With HSEsol, we obtain for monoclinic As1 Cs1 H1 [No. 12] a calculated band gap of 1.12 eV.
With HSE06, we obtain for the (110) orthorhombic Ba1 Pd1 S2 surface [No. 63] (11.3 Å film) a calculated minimum direct band gap of 1.699 eV.
With LDA, we obtain for the (11-20) surface of RbLi2BiCl6 [R-3] (9.9 Å film) (remark: doubtful: the cell's symmetry or starting geometry may have kept it from a lower structure) an electron affinity of 4.00 eV.
With LDA, we obtain for a neutral germanium-site vacancy (V$_\text{Ge}$) (site 2 of 2) in monoclinic C3 Ge1 Si4 [No. 6] (32-atom cell) a density of states N(E) averaged over approximately E$_F$ ± 0.4 eV of 0.121 states/eV per atom.
With HSE06, we obtain for monoclinic Ag1 S4 Sr1 Ta1 [No. 11] (remark: doubtful: it relaxed to a cell whose proportions differ from the given one's by over 8%) a calculated minimum direct band gap of 3.334 eV.
With PBEsol, we obtain for tetragonal Fe1 Ni9 Zn2 [No. 123] a density of states N(E) averaged over approximately E$_F$ ± 0.4 eV of 1.046 states/eV per atom, a spin polarisation near the Fermi level of -34.45 % and a largest atomic spin magnetic moment of 2.681 μ_B.
With PBEsol, we obtain for monoclinic Au2 Cu8 Ge1 [No. 12] (remark: without LO-TO splitting) a highest phonon wavenumber at q = 0 (without LO–TO splitting) of 240 cm⁻¹.
With LDA, we obtain for scheelite-type YVO4 [I41/a] a calculated maximum gap around the Fermi energy of 2.858 eV and a calculated energy gap between occupied and unoccupied states of 2.858 eV. As measured, YVO4 (I41/amd) has a band gap of 3.5 eV.
Calculations on cubic Ba1 Ca1 In1 Zn1 [No. 216] with rev-vdW-DF2 yield a density of states N(E) averaged over approximately E$_F$ ± 0.4 eV of 0.742 states/eV per atom.
Calculations on the (11$\bar{2}$0) rhombohedral Ba1 In1 Rh2 surface [No. 166] (4.6 Å film) with HSE06 (remark: doubtful: it includes the strain energy of another functional's geometry) yield a surface energy per unit area of 0.96 J/m².
Calculations on Sc4RhInGa2 [R-3m] with optPBE-vdW yield a density of states N(E) averaged over approximately E$_F$ ± 0.2 eV of 0.541 states/eV per atom.
With Hartree-Fock, we obtain for phosphorus at the oxygen position (P$_\text{O}$) (next to 1 Hf and 2 Ti) in orthorhombic Ge1 Hf1 O8 Ti2 [No. 71] (1 in 32) (remark: doubtful: the cell isn't fully relaxed) a total spin moment per cell of 1 μ_B and a largest atomic spin magnetic moment of 1.161 μ_B.
With r²SCAN, we obtain for the (110) surface of VMn2Ga [Fm-3m] (8.1 Å film) (remark: doubtful) a density of states N(E) averaged over approximately E$_F$ ± 0.2 eV of 0.477 states/eV per atom, a spin polarisation near the Fermi level of 16.81 % and a largest atomic spin magnetic moment of 3.856 μ_B.
Calculations on the (11$\bar{2}$0) rhombohedral Al1 As4 B3 surface [No. 160] (5.2 Å film) with r²SCAN+SOC (remark: doubtful: it includes the strain energy of another functional's geometry) yield a surface energy per unit area of 1.06 J/m².
Calculations on the (111) surface of RhNi3 [Pm-3m] (6.2 Å film) with HSEsol (remark: doubtful) yield an electron work function of 4.40 eV.
With PBEsol, we obtain for rhenium at the osmium position (Re$_\text{Os}$) in rhombohedral H6 Li4 Os1 [No. 167] (1 in 4) a total spin moment per cell of 1 μ_B and a largest atomic spin magnetic moment of 0.376 μ_B.
Calculations on a neutral ruthenium-site vacancy (V$_\text{Ru}$) in orthorhombic Fe1 Nb1 Pt1 Ru1 [No. 47] (32-atom cell) with r²SCAN yield an average nearest-neighbor outward relaxation at the defect site of -0.009 Å and a largest atomic shift in the host crystal of 0.109 Å.
With r²SCAN, we obtain for the (100) orthorhombic Au3 Bi2 Sb1 surface [No. 63] (13.6 Å film) a density of states N(E) averaged over approximately E$_F$ ± 0.2 eV of 0.403 states/eV per atom.
Calculations on the (001) surface of Y3AlSe2 [Immm] (6.3 Å film) with r²SCAN yield an electron work function of 2.91 eV.
Calculations on monoclinic C9 Nb16 Y2 [No. 12] (close pair) with r²SCAN+SOC yield a density of states N(E) averaged over approximately E$_F$ ± 0.4 eV of 0.507 states/eV per atom.
With r²SCAN+D3(BJ)-ATM, we obtain for In5GaAs2Sb4 [C2] a volume of 31.4 Å3/atom.
With HSEsol, we obtain for the (001) monoclinic Ag1 S2 Sb1 surface [No. 13] (10.8 Å film) a calculated minimum direct band gap of 2.043 eV. When bulk Ag1 S2 Sb1 (miargyrite, monoclinic, Cc) is measured, the band gap is 1.72 eV (powder, diffuse reflectance spectroscopy).
With r²SCAN, we obtain for triclinic La1 Rh1 Zn11 [No. 2] a unit-cell parameter a of 5.075 Å, a b-axis lattice constant of 6.826 Å and a c-axis length of 6.840 Å.
With PBEsol, we obtain for orthorhombic Mg1 O4 V1 Zn1 [No. 74] a formation energy per atom of -2.23 eV per atom.